DFT results

GaAlS₃ (R3c) by LDA -> enthalpy of formation -0.94 eV/atom
SnSi₄C₅ (Imm2) by r²SCAN -> electron effective mass 0.29 mₑ
TiS (P63/mmc), -0.8% biaxial strain in the (10-10) plane by LDA (remark: without LO-TO splitting) -> highest optical phonon frequency at Γ 380 cm-1
WV₂C₂ (R3̄m) by GGA-PBEsol -> lowest optical phonon frequency at Γ (imaginary shown as negative) 172.1 cm-1
wurtzite indium mononitride (P6₃mc), -2.4% [112̄0] uniaxial strain by LDA (remark: without LO-TO splitting) -> highest optical phonon frequency at Γ 586 cm-1; vs measured: InN (F-43m): highest zone-centre phonon = 457 cm⁻¹ (film, Raman scattering)
InAl₇As₅P₃ (R3m) by PET-OMat-S+D3(BJ) (machine-learned potential) -> VRH shear modulus G 39.00 GPa, E_Hill 99.65 GPa, single-crystal elastic constant C11 133.4 GPa, single-crystal elastic constant C12 48.14 GPa, single-crystal elastic constant C13 40.35 GPa, single-crystal elastic constant C33 147.2 GPa
LaTi₂PdIr (I4mm) by MACE-MPA-0 (machine-learned potential) -> lowest optical phonon frequency at Γ (imaginary shown as negative) 71.85 cm-1
Ga₂SiSe (I4̄2d) by TASK -> electron effective mass 0.21 mₑ